| formula | space group | case | experimental value | theory | remark | result |
|---|---|---|---|---|---|---|
| NiV5 | Cmmm | (010) surface, 18.1 Å thick layer | - | v2-sregTM | - | work function 4.8 eV |
| ScHfRuCo | F-43m | (110) surface, 8.9 Å film | - | HISS+SOC | doubtful: it includes the strain energy of another functional's geometry | surface energy 2.5 J/m2 |
| CdCu2S2Se2Si | Fmm2 | (110) surface, 5.5 Å thick layer | - | HISS | - | calculated band gap 2.4 eV |
| Cu3Ge2Sc3Si | P31m | - | - | r²SCAN | - | density of states within about 0.4 eV of the Fermi level 0.200 states/eV per atom |
| KBrF6 | R-3m | - | - | r2SCAN+rVV10 | - | volume 15 Å³/atom |
| In2Ir | I4/mcm | - | - | PET-OMat-S (machine-learned potential) | - | formation energy -0.2 eV/atom |
| As4Cu3MnSr2 | P-4m2 | P substituting for As (P_As) (site 2 of 3), on 1 of 16 sublattice sites | - | PBEsol | not the ground state | lattice constant a 4.275 Å; lattice constant c 10.04 Å; mean distance from the doped site to its 4 nearest neighbours 2.379 Å; change in volume per atom -0.557 % |
| Ta5W4Zn | P4/mmm | - | - | PBEsol | - | formation energy -0.1 eV/atom |
| B2NbZr | C2 | Ga substituting for B (Ga_B) (9-fold site), on 1 of 14 sublattice sites | - | r2SCAN+SOC | - | substitution energy 1.8 eV |
| ScSe3Si | R-3 | 2D slab, 2-layer-thick film | - | HSE06+D3(BJ) | - | ionization energy 6.8 eV |
| Pd8Pt2Sn | C2/m | (001) surface, 17.8 Å thick layer | - | r²SCAN | - | density of states within about 0.2 eV of the Fermi level 1.264 states/eV per atom |
| As4In7P3 | R3 | Te substituting for As (Te_As) (site 2 of 2), on 1 of 8 sublattice sites | - | PBEsol | - | calculated gap between filled and empty levels 0.000 eV |
| Ge3N2Sc8Sn | Amm2 | - | - | r²SCAN | - | density 4.565 g/cm³; mean distance to the nearest neighbour 2.391 Å; lattice constant a 6.046 Å; lattice constant b 6.044 Å; lattice constant c 14.42 Å; mean distance from Sn to its 9 nearest neighbours 3.011 Å |
| AlSZr3 | Cmcm | neutral Zr vacancy (V_Zr) (15-fold site), 30 atoms/cell | - | r²SCAN | - | largest shift of a host atom 0.315 Å |
| BIr4Mg2Sc2 | I4/mmm | (101) surface, 14.0 Å thick layer | - | HSE06 | - | calculated band gap 0.0 eV |
| Ag9AuSn4 | P-1 | dopants on nearby sites | - | HSE06 | doubtful: it includes the strain energy of another functional's geometry | interaction energy of the pair (negative for attraction) 0.041 eV |
| O2Si | P1 | neutral O vacancy (V_O) (site 7 of 8), supercell of 24 atoms, under silicon-rich conditions | - | TM | doubtful: it includes the strain energy of another functional's geometry | formation energy 1.4 eV |
| HP2-S2Si | - | Ge substituting for Si (Ge_Si) (site 1 of 3), on 1 of 12 sublattice sites | - | HSE06 | - | calculated widest gap near the Fermi level 3.735 eV; calculated gap between filled and empty levels 3.735 eV |
| famatinite-type Cu3SbSe4 | - | - | - | WC | - | density of states within about 0.4 eV of the Fermi level 0.366 states/eV per atom |
| TiPtSTe3 | P3m1 | P substituting for S, 1 in 4 | - | r²SCAN | doubtful: it includes the strain energy of another functional's geometry | substitution energy 1.3 eV |
| YBiO3 | C2/c | As substituting for Bi, 1 in 8 | YBiO3 (defective fluorite-type cubic, Fm-3m): smallest direct gap = 3.6 eV (film, spectroscopic ellipsometry and optical transmission) | HSE06 | - | calculated widest gap near the Fermi level 4.246 eV; calculated gap between filled and empty levels 4.246 eV |
| Hf6Ti2Zr | P6/mmm | (11-20) surface, 9.7 Å thick layer | - | optB88-vdW | doubtful: it includes the strain energy of another functional's geometry | surface energy 1.9 J/m2 |
| ordered Ga0.4Al0.6N | R3m | neutral N vacancy (V_N) (site 3 of 5), 40 atoms/cell | Ga0.4Al0.6N (alloy, wurtzite, P63mc): band gap = 4.72 eV (film, 295 K, optical transmission) | HSE06 | doubtful: the k-mesh, or the interpolation on it, may be too coarse | calculated widest gap near the Fermi level 2.087 eV; net spin moment of the cell 0.500 μB; largest spin moment on one atom 0.072 μB |
| MoO4Zr | I4_1/amd | (110) surface, 7.0 Å thick layer | - | PBEsol | doubtful: two programs disagree under PBEsol | calculated band gap 0.3 eV |
| Cu2GeS3 | Cmc21 | In substituting for Ge, 1 in 6 | - | SevenNet-l3i5 (machine-learned potential) | - | substitution energy -0.4 eV |
| Co2Fe9Pt | P4/mmm | neutral Fe vacancy (V_Fe) (next to 4 Co and 10 Fe), 24-site supercell, all Δμ = 0 relative to the elemental phases | - | HSE06 | doubtful: it includes the strain energy of another functional's geometry | formation energy 2.4 eV |
| In3Pt2 | P-3m1 | (10-10) surface, 3.9 Å thick layer | - | r²SCAN | - | mean distance to the nearest neighbour 2.649 Å; distance between the film's outermost nuclei 3.048 Å; shortest distance between two atoms 2.646 Å |
| Ti3Cu | P4/mmm | - | - | HSE06 | - | density of states within about 0.4 eV of the Fermi level 0.649 states/eV per atom |
| Nb2V2W3 | Cm | - | - | WC | doubtful: it includes the strain energy of another functional's geometry | energy of mixing from V4W3 and Nb4W3 in the R-3m structure 37.31 meV/atom |
| Cu7Ni3 | C2/m | (010) surface, 3.5 Å thick layer | - | r2SCAN+rVV10 | doubtful: it includes the strain energy of another functional's geometry | surface energy 2.3 J/m2 |
| CuI | P-3m1 | sheet, 2 layers | CuI (F-43m): electron affinity = 3 eV | v2-sregTM | - | electron affinity 2.8 eV |
| H2ILa | R-3m | 2D slab, 2-layer-thick film | - | HSE06+D3 | - | calculated smallest direct gap 3.458 eV; hole mass (harmonic mean over directions) 0.932 m_e |